Computed values

crystal	space group	case	theory	remark	result	experiment
cubic CaCu6O8	Fm-3m, No. 225	neutral H interstitial (H_i), periodic cell with 30 atoms	r²SCAN+D4	-	electronic DOS in a window of about ±0.4 eV centered on the Fermi energy 0.414 states/eV per atom	-
In3AsS2	Immm	-	HISS	-	electronic DOS in a window of about ±0.4 eV centered on the Fermi energy 0.207 states/eV per atom	-
monoclinic Sc10SbAs7Se2	Pm, No. 6	-	BEEF-vdW	-	electronic DOS in a window of about ±0.4 eV centered on the Fermi energy 0.291 states/eV per atom	-
tetragonal Fe3Pt2Ni3	P4mm, No. 99	Ga-on-Fe substitution (GaFe) (next to 6 Fe, 2 Ni and 4 Pt), 1 out of 12	PBEsol	-	electronic DOS in a window of about ±0.4 eV centered on the Fermi energy 0.996 states/eV per atom; DOS spin polarization near EF -39.79 %; net spin magnetic moment per cell 40.45 μB; largest local magnetic moment (spin contribution) 2.878 μB	-
trigonal Pt4S4Se3Te	P3m1, No. 156	-	r²SCAN+rVV10	-	electronic DOS in a window of about ±0.4 eV centered on the Fermi energy 0.152 states/eV per atom	-
tetragonal Pd4AuIn3	P4/mmm, No. 123	-	optB88-vdW	-	electronic DOS in a window of about ±0.4 eV centered on the Fermi energy 0.364 states/eV per atom	-
monoclinic Nb2MoAl9	C2/m, No. 12	neutral Mo-on-Al antisite defect (MoAl) (site 3 of 5), periodic cell with 36 atoms	PBEsol	-	electronic DOS in a window of about ±0.4 eV centered on the Fermi energy 0.388 states/eV per atom; net spin magnetic moment per cell 0.000 μB; largest local magnetic moment (spin contribution) 0.000 μB	-
V2Cl3Br3	P-62m	Ti substituting for V, 25% Ti	r²SCAN+rVV10	-	electronic DOS in a window of about ±0.4 eV centered on the Fermi energy 0.402 states/eV per atom; DOS spin polarization near EF 97.83 %; net spin magnetic moment per cell 7 μB; largest local magnetic moment (spin contribution) 2.117 μB	-
TaNi6Zn	P-6m2	neutral Zn-on-Ni antisite (site 1 of 2), 24-atom cell	r²SCAN+rVV10	doubtful: the average over energy may be far from the value at the Fermi level itself, and can even change the other way	electronic DOS in a window of about ±0.4 eV centered on the Fermi energy 0.564 states/eV per atom	-
rhombohedral In3Te4	R-3m, No. 166	Au-on-In substitution (AuIn) (site 2 of 2), 1 out of 12	GAM	doubtful	electronic DOS in a window of about ±0.4 eV centered on the Fermi energy 0.324 states/eV per atom	-
Y5Ga2Sn	Fmmm	-	r²SCAN	-	electronic DOS in a window of about ±0.4 eV centered on the Fermi energy 0.888 states/eV per atom	-
orthorhombic Fe5Co6Si	Immm, No. 71	neutral Co monovacancy (VCo) (14-fold site), periodic cell with 24 atoms	r²SCAN	-	electronic DOS in a window of about ±0.4 eV centered on the Fermi energy 0.311 states/eV per atom; DOS spin polarization near EF -4.75 %; net spin magnetic moment per cell 48.34 μB; largest local magnetic moment (spin contribution) 3.170 μB	-
FeGe2	I4/mcm	-	HSE06	-	electronic DOS in a window of about ±0.4 eV centered on the Fermi energy 0.223 states/eV per atom; DOS spin polarization near EF 31.45 %; largest local magnetic moment (spin contribution) 2.543 μB	ordered moment = 1.2 μB (tetragonal Al2Cu type, for Fe)
orthorhombic AuSn4Sb5	Fmmm, No. 69	-	r²SCAN	-	electronic DOS in a window of about ±0.4 eV centered on the Fermi energy 0.501 states/eV per atom	-
hexagonal Sc4ZnN3	P63/mmc, No. 194	-	r²SCAN+D3(BJ)-ATM	-	electronic DOS in a window of about ±0.4 eV centered on the Fermi energy 0.359 states/eV per atom	-
tetragonal Pt2AgGa	P4/mmm, No. 123	Si-on-Ga substitution (SiGa), 1 out of 8	HISS	-	electronic DOS in a window of about ±0.4 eV centered on the Fermi energy 0.195 states/eV per atom	-
trigonal BaPdSbO6	P312, No. 149	-	HSE06	-	electronic DOS in a window of about ±0.4 eV centered on the Fermi energy 0.424 states/eV per atom	-
elpasolite Rb2NaVF6	-	neutral F monovacancy (v_F), periodic cell with 30 atoms	r²SCAN	-	electronic DOS in a window of about ±0.4 eV centered on the Fermi energy 0.343 states/eV per atom; DOS spin polarization near EF 100 %; net spin magnetic moment per cell 7 μB; largest local magnetic moment (spin contribution) 2.275 μB	-
trigonal IrAl6Si2	P31m, No. 157	neutral Al monovacancy (VAl) (4-fold site), periodic cell with 27 atoms	HSE06	-	electronic DOS in a window of about ±0.4 eV centered on the Fermi energy 0.244 states/eV per atom	-
trigonal Nb6Si3S3Te2Se	P31m, No. 157	-	rev-vdW-DF2	-	electronic DOS in a window of about ±0.4 eV centered on the Fermi energy 0.425 states/eV per atom; alloy formation enthalpy from the P3m1 parent compounds Nb2SiSTe and Nb2SiSSe -0.030 meV/atom	-
cubic VCo3	Pm-3m, No. 221	Re-on-vanadium substitution (Re_V), 1 out of 8	r²SCAN+SOC	-	electronic DOS in a window of about ±0.4 eV centered on the Fermi energy 0.806 states/eV per atom	-
rhombohedral Y2PTe	R-3m, No. 166	neutral interstitial Y (Y_i), periodic cell with 28 atoms	r²SCAN	-	electronic DOS in a window of about ±0.4 eV centered on the Fermi energy 0.390 states/eV per atom	-
monoclinic Zr3MoRu2Si3	Cm, No. 8	neutral Zr monovacancy (VZr) (site 1 of 2), periodic cell with 27 atoms	HSE06	-	electronic DOS in a window of about ±0.4 eV centered on the Fermi energy 0.344 states/eV per atom	-
orthorhombic Nb2CoPtGe2	Pmc21, No. 26	-	vdW-DF3-opt1	-	electronic DOS in a window of about ±0.4 eV centered on the Fermi energy 0.614 states/eV per atom	-
orthorhombic Mo4Co3	Cmmm, No. 65	neutral Mo-on-Co antisite defect (MoCo), periodic cell with 28 atoms	LDA	-	electronic DOS in a window of about ±0.4 eV centered on the Fermi energy 1.086 states/eV per atom	-
trigonal molybdenum phosphide	P3m1, No. 156	Sn-on-Mo substitution (SnMo), 1 out of 18	vdW-DF3-opt1	-	electronic DOS in a window of about ±0.4 eV centered on the Fermi energy 0.447 states/eV per atom	-
trigonal Sr3Cu2Fe2As4	P-3m1, No. 164	neutral As-on-Fe antisite defect (AsFe), periodic cell with 33 atoms	HSE06	-	electronic DOS in a window of about ±0.4 eV centered on the Fermi energy 0.132 states/eV per atom; DOS spin polarization near EF -30.19 %; net spin magnetic moment per cell 18.66 μB; largest local magnetic moment (spin contribution) 3.547 μB	-
monoclinic Ti2Pt6CuAg3	Cm, No. 8	-	rev-vdW-DF2	-	electronic DOS in a window of about ±0.4 eV centered on the Fermi energy 0.446 states/eV per atom	-
MnAsSe	P21/c	-	HSE06	-	electronic DOS in a window of about ±0.4 eV centered on the Fermi energy 0.286 states/eV per atom; DOS spin polarization near EF -13.73 %; largest local magnetic moment (spin contribution) 2.210 μB	-
triclinic Pd7Cu4In	P-1, No. 2	neutral Pd monovacancy (VPd) (site 3 of 4), periodic cell with 24 atoms	PBEsol	doubtful: the average over energy may be far from the value at the Fermi level itself, and can even change the other way	electronic DOS in a window of about ±0.4 eV centered on the Fermi energy 0.598 states/eV per atom	-
monoclinic Pb3Sn2HgTe6	Pm, No. 6	Sb-on-Te substitution (SbTe) (next to 5 Pb and 1 Sn), 1 out of 12	HSE06	doubtful: the cells may differ in a second way, such as a distortion that only some of them made, so their differences needn't come from the stated change	electronic DOS in a window of about ±0.4 eV centered on the Fermi energy 0.272 states/eV per atom	-
orthorhombic W2MoReS8	Imm2, No. 44	neutral Re-on-W antisite defect (ReW), periodic cell with 24 atoms	MS1	doubtful: the cells may differ in a second way, such as a distortion that only some of them made, so their differences needn't come from the stated change	electronic DOS in a window of about ±0.4 eV centered on the Fermi energy 0.368 states/eV per atom	-